DFT results

PBE+rVV10L predicts that AuCuSn2 (space group #51) (+1.5% uniaxial strain parallel to [010]) has a density of electronic states g(E) within roughly 0.2 eV on either side of the Fermi level of 0.367 states/eV per atom.
LAK predicts that Hf5C2N3 (space group #166) has a density of electronic states g(E) within roughly 0.2 eV on either side of the Fermi level of 0.208 states/eV per atom.
WC gives ordered Na0.5Li0.5Cl (space group #123) (biaxially strained by -4.5% in the (001) plane) a V/N of 18 A^3/atom.
PET-MAD-S 1.6 (machine-learned potential) predicts that Ru9Pt (space group #187) (remark: without LO-TO splitting) has a highest Γ-point phonon frequency of 250 cm^-1.
PET-OMat-S (machine-learned potential) predicts that Cd3PSb (space group P3m1) (at 2 GPa) has a V/N of 24 A^3/atom.
PBE predicts that NaIn3 (space group #221) (fixed NaPb3 cell) (remark: doubtful) has a mean Fermi speed of 10.02 10⁵ m/s.
PBEsol predicts that GaP (space group R-3m) (+1.2% biaxial strain in the (0001) plane) has a unit-cell edge length a of 3.874 Å, a cell parameter along the c axis of 18.99 Å, a mass density of 4.064 g cm⁻³, an average nearest-neighbour interatomic distance of 2.298 Å, a d_min(P–first shell) of 2.207 Å and a longest P bond length in the first coordination shell of 2.388 Å. Experimentally, unstrained GaP (zincblende, F-43m) has a density of 4.14 g/cm³ (300 K).
PBEsol gives Cs2ZnSeSO6 (space group #166) (R-3m chemical order, 100% hetero-pairs) a mass density of 4.821 g cm⁻³, an average nearest-neighbour interatomic distance of 1.942 Å, a unit-cell edge length a of 5.534 Å and a cell parameter along the c axis of 41.94 Å.
PBEsol gives HfSSe (space group Pm) a computed energy gap of 0.3 eV.
r2SCAN+D3(BJ) predicts that NbReS2Te2 (space group #31) (biaxially strained by +2.4% in the (001) plane) has a longest Nb bond length in the first coordination shell of 2.919 Å and a lattice strain perpendicular to the (001) planes of -2.481 %.
PBEsol gives Ruddlesden-Popper Ba2ZrO4 (space group #139) a V/N of 17 A^3/atom. In the lab, it shows a volume of 17.16 Å³/atom (diffraction).
PBE+D3(BJ) predicts that ordered TiS0.25Se1.25Te0.5 (space group #6) has a ⟨dNN⟩ (Ti site, 6-fold coordination) of 2.599 Å.